First-principles data

Compound, Symmetry, Case, Functional, Result, experiment
Be4Si2O7(OH)2, "Cmc21, #36", -, r²SCAN, calculated lowest direct bandgap 6.78 eV, -
Eu2O2(SO4), "C2/c, #15", -, LAK, net spin moment 1.33 μ_B/atom, -
CeTe3, "Cmcm, #63", -, r2SCAN+D4, cell volume per atom 31.8 Å³ per atom, CeTe3 (Ama2): volume = 31.13 Å³/atom (diffraction)
orthorhombic perovskite SrHfO3, "Pnma, #62", single point on the r2SCAN geometry, QSGW, calculated E_gap 7.89 eV, "SrHfO3 (Pnma): band gap = 6.1 eV (film, spectroscopic ellipsometry)"